DFT results

Within r2SCAN+SOC, the (100) surface plane of YAgS2 in P2/m (19.4 Å film) is found to have an electron affinity of 2.71 eV.
Ge(N)^{0} in Ca3GeN in Pm-3m (35-atom cell) was studied in DFT (LDA), where its density of electronic states g(E) within roughly 0.4 eV on either side of the Fermi level equals 0.637 states/eV per atom.
Within rVV10, Se(Te)^{0} in Pt3S2Se2Te2 in C2/m (27-atom cell, from the pure elements) is found to have a defect formation enthalpy ΔHf of -0.10 eV.
A neutral Se vacancy (site 3 of 3) in Cd3ZnSSe3 in Pm (32-atom cell) was studied in hybrid DFT (HSE06), where its calculated largest Eg near the Fermi energy equals 2.212 eV and its calculated energy of the lowest unoccupied state relative to the highest occupied state equals 2.212 eV.
Te(S) in Ag3SbS2Se2 in C2 (1 in 8) was studied in PET-MAD-S 1.6+D3(BJ) (machine-learned potential), where its energy of substitution equals 0.54 eV.
Within MACE-MPA-0 (machine-learned potential), V(Pt)^{0} in Zr2FePtSb2 in I-42d (24-atom cell, from the pure elements) is found to have a defect formation enthalpy ΔHf of 2.28 eV.
hexagonal VB2 was studied in BEEF-vdW, where its density of electronic states g(E) within roughly 0.4 eV on either side of the Fermi level equals 0.409 states/eV per atom.
Sc2Te3 in P21/m was studied in revTPSS, where its direction-averaged hole mass mh (harmonic mean) equals 0.222 m_0.
The (10-10) surface plane of CsMgI3 in P63/mmc (14.1 Å film) was studied in DFT (LDA), where its electron affinity equals 2.25 eV.
Within DFT (PBEsol), Mn(Fe) in Ti2FeAl3 in P63/mmc (16.7% Mn) (remark: doubtful: the cells may be in different spin or electronic states, so their differences needn't come from the stated change) is found to have a spin polarization around the Fermi energy of 1.49 %, a total spin magnetic moment of the cell of 1.389 μ_B and a max. atomic spin moment ms of 0.967 μ_B.
Sr2MnTe2F2 in P-4m2 was studied in vdW-DF2, where its max. atomic spin moment ms equals 4.213 μ_B.
Within HSE06+D3(BJ), V(Pt)^{0} (site 4 of 4) in Pt4S6SeTe in P3m1 (36-atom cell) is found to have a density of electronic states g(E) within roughly 0.4 eV on either side of the Fermi level of 0.208 states/eV per atom.
Within hybrid DFT (HSE06), the (010) surface plane of Ba2ZnNAs in P21/m (6.2 Å film) is found to have a mean NN distance of 2.234 Å, a distance between the top and bottom atomic planes of the slab of 4.489 Å and a shortest interatomic distance of 1.792 Å.
Within DFT (LDA), YNi3Tl2 in Cmmm is found to have a density of electronic states g(E) within roughly 0.4 eV on either side of the Fermi level of 0.930 states/eV per atom.
V(Zn)^{0} (5-fold site) in Y2AuZn5 in P21/m (32-atom cell, from the pure elements) was studied in TM (remark: doubtful: it includes the strain energy of another functional's geometry), where its defect formation enthalpy ΔHf equals 1.41 eV.
Zr(Mg) (3-fold site) in Mg3BN3 in P63/mmc (1 in 18) was studied in DFT (LDA), where its calculated largest Eg near the Fermi energy equals 0.582 eV and its calculated energy of the lowest unoccupied state relative to the highest occupied state equals 0.000 eV.
The (100) surface plane of Pt2PdNi6 in P42/mnm (11.5 Å film) was studied in DFT (PBEsol), where its mean NN distance equals 2.446 Å, its distance between the top and bottom atomic planes of the slab equals 10.20 Å and its shortest interatomic distance equals 2.318 Å.
Sb(As) in Cu3AsS2Se2 in Fmm2 (1 in 4) was studied in DFT (PBEsol), where its energy of substitution equals -0.15 eV.
The (11-20) surface of CdZnSe2 in R3m (4.1 Å film) was studied in hybrid DFT (HSE06), where its calculated lowest direct band-gap energy E_dir equals 3.035 eV. Measurements on bulk CdZnSe2 (alloy, F-43m) find a band gap of 2.1 eV (experimental value quoted from Adachi's 2009 compilation).
Cd substituting for Ir in Cr3Ir in Pm-3n (1 in 8) was studied in DFT (r2SCAN), where its density of electronic states g(E) within roughly 0.4 eV on either side of the Fermi level equals 1.228 states/eV per atom.
V(Ga)^{0} in InGaAlSb3 in Cm (36-atom cell, from the pure elements) was studied in DFT (PBEsol) (remark: doubtful), where its defect formation enthalpy ΔHf equals 2.05 eV.
P substituting for Se (site 4 of 4) in 6R-TaSe2 in R3m (25% P) was studied in rVV10, where its density of electronic states g(E) within roughly 0.4 eV on either side of the Fermi level equals 0.441 states/eV per atom.
V(O)^{0} (next to 1 Al, 1 Ga and 2 Mg) in Mg2Ga3AlO8 in C2/m (28-atom cell) was studied in optB86b-vdW, where its calculated largest Eg near the Fermi energy equals 1.768 eV and its calculated energy of the lowest unoccupied state relative to the highest occupied state equals 1.768 eV.
Within SevenNet-l3i5 (machine-learned potential), LaTiNi2Ge2 in P-3m1 is found to have an incompressibility of 115 GPa.